Calculated properties

L11 CuNi [R-3m, rhombohedral]
functional: WC
Fermi-surface average of vF: 3.367 10⁵ m/s

infinite-layer SrCuO2 [P4/mmm]
functional: LDA
Fermi-surface average of vF: 6.820 10⁵ m/s

hexagonal NZr [P6_3/mmc, hexagonal]
functional: AM05
remark: doubtful
Fermi-surface average of vF: 4.619 10⁵ m/s

LaVZn2 [P4/mmm], on the lattice of LaMnZn2
functional: WC
Fermi-surface average of vF: 2.371 10⁵ m/s
spin polarization P close to the Fermi level: 25.90 %
largest on-site spin moment: 1.360 μ_B

fcc Co
functional: LDA
Fermi-surface average of vF: 3.516 10⁵ m/s
shear modulus (VRH average): 127.3 GPa
polycrystalline Young's modulus (Hill): 330.2 GPa
stiffness matrix element C11: 369.1 GPa
stiffness matrix element C44: 182.9 GPa
largest on-site spin moment: 1.546 μ_B
measured: Young's modulus = 199.7 GPa (β (fcc), 298 K), C11 = 225 GPa (298 K), C44 = 92 GPa (298 K); Co (P63/mmc): shear modulus = 79 GPa; Co (cubic close-packed (fcc), nanocrystalline, Fm-3m): ordered moment = 1.8 μB (film, 21.6 nm, for Co, 300 K, SQUID magnetometry)

Se [C2/m], at 4.5 GPa
functional: PBEsol
Fermi-surface average of vF: 6.324 10⁵ m/s

B2 AgGd [Pm-3m, cubic]
functional: PBEsol
Fermi-surface average of vF: 3.752 10⁵ m/s
largest on-site spin moment: 6.939 μ_B

hexagonal Ti [P6/mmm, hexagonal]
functional: r2SCAN
Fermi-surface average of vF: 2.147 10⁵ m/s

hexagonal HfN [P6_3/mmc, hexagonal]
functional: LDA
remark: doubtful
Fermi-surface average of vF: 5.269 10⁵ m/s

cubic BiSi3 [Im-3m, cubic], +1% biaxial strain parallel to (001)
functional: r2SCAN
remark: doubtful
Fermi-surface average of vF: 9.316 10⁵ m/s

fcc Fe
functional: PBE
remark: not the ground state
Fermi-surface average of vF: 3.755 10⁵ m/s
spin polarization P close to the Fermi level: 15.23 %
shear modulus (VRH average): 139.2 GPa
polycrystalline Young's modulus (Hill): 342.2 GPa
stiffness matrix element C11: 334.8 GPa
stiffness matrix element C12: 148.1 GPa
measured: Young's modulus = 120 GPa (austenite (fcc), 1185 K, dynamic technique), C11 = 154 GPa (fcc, 1428 K), C12 = 122 GPa (fcc, 1428 K); Fe (α, Im-3m): shear modulus = 82 GPa (293 K)

CdMnO2 [R-3m], at 5 GPa
functional: PBE
Fermi-surface average of vF: 2.405 10⁵ m/s
largest on-site spin moment: 4.293 μ_B